Simulation summary

Cu2ScAlO4 (P-3m1); SevenNet-0 (machine-learned potential); elastic stiffness coefficient c<sub>44</sub>: 25.12 GPa
La<sub>2</sub>MnVO<sub>6</sub> (R-3, no. 148); PET-OMat-S (machine-learned potential); elastic stiffness coefficient c<sub>44</sub>: 4.99 GPa
Ti<sub>2</sub>RuAl (P4/mmm, no. 123); MACE-MPA-0 (machine-learned potential); elastic stiffness coefficient c<sub>44</sub>: 88.69 GPa; ν<sub>H</sub>: 0.360; polycrystalline P-wave velocity: 6.278 km s⁻¹; shear sound speed (polycrystalline): 2.937 km s⁻¹; Debye temperature from elastic wave velocities: 398.3 K
Fe<sub>5</sub>Co<sub>4</sub>Pd (P4/m, no. 83); EAM (force field); elastic stiffness coefficient c<sub>44</sub>: 121.4 GPa; ν<sub>H</sub>: 0.340; polycrystalline P-wave velocity: 5.578 km s⁻¹; shear sound speed (polycrystalline): 2.747 km s⁻¹; Debye temperature from elastic wave velocities: 404.7 K
La<sub>3</sub>TiO<sub>6</sub> (P-62m, no. 189); SevenNet-l3i5 (machine-learned potential); elastic stiffness coefficient c<sub>44</sub>: 9.06 GPa; ν<sub>H</sub>: 0.407; polycrystalline P-wave velocity: 4.870 km s⁻¹; shear sound speed (polycrystalline): 1.929 km s⁻¹; Debye temperature from elastic wave velocities: 237.7 K
AuCu3OS (R3m); PBE; elastic stiffness coefficient c<sub>44</sub>: 4.58 GPa
Al2SbAs (R3m); PET-OMat-S (machine-learned potential); elastic stiffness coefficient c<sub>44</sub>: 28.70 GPa
IrRhAl (P3m1, no. 156); MACE-MPA-0 (machine-learned potential); elastic stiffness coefficient c<sub>44</sub>: 81.36 GPa; ν<sub>H</sub>: 0.309; polycrystalline P-wave velocity: 5.271 km s⁻¹; shear sound speed (polycrystalline): 2.768 km s⁻¹; Debye temperature from elastic wave velocities: 381.5 K
LiNbO3-type MgTiO<sub>3</sub>; MACE-MPA-0 (machine-learned potential); elastic stiffness coefficient c<sub>44</sub>: 63.31 GPa; ν<sub>H</sub>: 0.290; polycrystalline P-wave velocity: 8.244 km s⁻¹; shear sound speed (polycrystalline): 4.483 km s⁻¹; Debye temperature from elastic wave velocities: 677.9 K [experiment: MgTiO3 (R-3): Debye temperature 687 K (from elastic constants, from the density and sound velocities measured by Liebermann); MgTiO3 (ilmenite structure, R-3): longitudinal speed of sound 8.38 km/s (polycrystal), transverse speed of sound 4.49 km/s (polycrystal)]
Al<sub>4</sub>C<sub>2</sub>Si (R3m, no. 160); PET-MAD-S 1.6 (machine-learned potential) (remark: doubtful: it relaxed to a cell whose proportions differ from the given one's by over 8%); elastic stiffness coefficient c<sub>44</sub>: 17.59 GPa; ν<sub>H</sub>: 0.351; polycrystalline P-wave velocity: 7.307 km s⁻¹; shear sound speed (polycrystalline): 3.501 km s⁻¹; Debye temperature from elastic wave velocities: 489.9 K
Hf4TiCN4 (R3m); MACE-MPA-0 (machine-learned potential); elastic stiffness coefficient c<sub>44</sub>: 158.5 GPa; ν<sub>H</sub>: 0.262; polycrystalline P-wave velocity: 6.281 km s⁻¹; shear sound speed (polycrystalline): 3.566 km s⁻¹; Debye temperature from elastic wave velocities: 524.2 K [experiment: Hf4TiCN4 (alloy, Fm-3m): Poisson's ratio 0.25 (sound velocity)]
wurtzite AlN; MACE-MPA-0 (machine-learned potential); elastic stiffness coefficient c<sub>44</sub>: 101.3 GPa [experiment: C44 125 GPa (wurtzite, 298 K)]